r2SCAN+rVV10 predicts that chalcopyrite-type zinc tin antimonide (spin polarisation off) has a volume of 31 Å³ per atom.
r²SCAN predicts that Au₃Zn [Pm3̄m, #221] has a modulus of elasticity in shear of 18 GPa and a Young's modulus of 53 GPa.
HSE predicts that Pb₂TeO₅ [C2/c, #15] has a theoretical direct band gap of 3.68 eV and a theoretical Eg (with SOC) of 3.25 eV.
r²SCAN predicts that Bi₂TiO₅ [P2₁, #4] (spin polarisation off) has a volume of 16 Å³ per atom.
r²SCAN gives the dilute limit of Ge doping in Ir₃Si₂ [P3̄m1, #164] a solution energy of Ge relative to its pure element of -0.36 eV, a dissolution energy of germanium at saturation of 0.31 eV and a ΔV_rel(Ge) of 2.9 Å³.
the study of a defect in HSE06 (with r2SCAN's lattice and size correction) gives Ir on Ca's site in SrCaU2O8 [R-3m] a donor level below the CBM (HSE06) of 1.56 eV, an acceptor transition level of the defect above the valence band maximum (HSE06) of 2.83 eV and a HSE06 ionization energy of the deepest defect level, measured from the nearer band edge of 1.82 eV.
r2SCANh gives Ba₂₄RhSn₇O₄₀ [I4̄, #82] (remark: the magnetic order is undecided) a largest site-resolved magnetic moment of 0.45 μB and a μ0M of 0.01 T.
r²SCAN predicts that LuAg4 [I4/m] has a volume of 19 Å³ per atom. When it is measured, the volume is 18.50 Å³/atom (diffraction).